Calculated properties

At the r2SCAN level, ScN (Fm-3m) (on the lattice of TiN) (remark: without LO-TO splitting) shows a highest zone-center phonon frequency of 461 cm⁻¹. Experimentally, ScN (Fm-3m) has a highest zone-centre phonon of 340.7 cm⁻¹ (film, spectroscopic ellipsometry). According to PET-MAD-S 1.6 (machine-learned potential), In2PAs (C2) (remark: without LO-TO splitting) has a highest zone-center phonon frequency of 309 cm⁻¹. According to PET-MAD-S 1.6 (machine-learned potential), ruthenium tungsten titanium oxide (RuWTi2O8) (Cm) (remark: without LO-TO splitting) has a highest zone-center phonon frequency of 854 cm⁻¹. According to PBE, marcasite iron disulfide (-1% biaxial strain in the (001) plane) (remark: without LO-TO splitting) has a highest zone-center phonon frequency of 467 cm⁻¹. Experimentally, unstrained FeS2 (Pnnm) has a highest zone-centre phonon of 455 cm⁻¹ (Raman scattering). According to CHGNet 0.3.0 (machine-learned potential), the Ti-Ta compound TiTa (Cmmm) (remark: without LO-TO splitting) has a highest zone-center phonon frequency of 147 cm⁻¹. At the PBE level, MoP (P-6m2) (-3% uniaxial strain along [11-20]) (remark: without LO-TO splitting) shows a highest zone-center phonon frequency of 405 cm⁻¹. In experiments on unstrained MoP (P-6m2), the highest zone-centre phonon is 409 cm⁻¹ (single crystal, Raman at room temperature). At the PBE+D3(BJ) level, tin molybdenum sulfide (SnMoS4) (P-6m2) (+1.5% biaxial strain in the (0001) plane) (remark: without LO-TO splitting) shows a highest zone-center phonon frequency of 411 cm⁻¹. At the GFN1-xTB (tight binding) level, hexagonal-diamond germanium (+2.4% biaxial strain in the (0001) plane) (remark: without LO-TO splitting) shows a highest zone-center phonon frequency of 218 cm⁻¹. When unstrained Ge (4-layer polytype, P63/mmc) is measured, the highest zone-centre phonon is 299 cm⁻¹ (powder, Raman). According to PET-OMat-S (machine-learned potential), the Ti-Mo-Re compound TiMoRe2 (Fm-3m) (-2% biaxial strain in the (110) plane) (remark: without LO-TO splitting) has a highest zone-center phonon frequency of 298 cm⁻¹. According to SevenNet-0 (machine-learned potential), InSc2BN4 (Cm) (remark: without LO-TO splitting) has a highest zone-center phonon frequency of 1503 cm⁻¹. At the MACE-MPA-0 (machine-learned potential) level, Zr4Ti2NbN7 (R-3m) (remark: without LO-TO splitting) shows a highest zone-center phonon frequency of 498 cm⁻¹. According to PET-MAD-S 1.6 (machine-learned potential), WHfCN (Pmn21) (remark: without LO-TO splitting) has a highest zone-center phonon frequency of 681 cm⁻¹.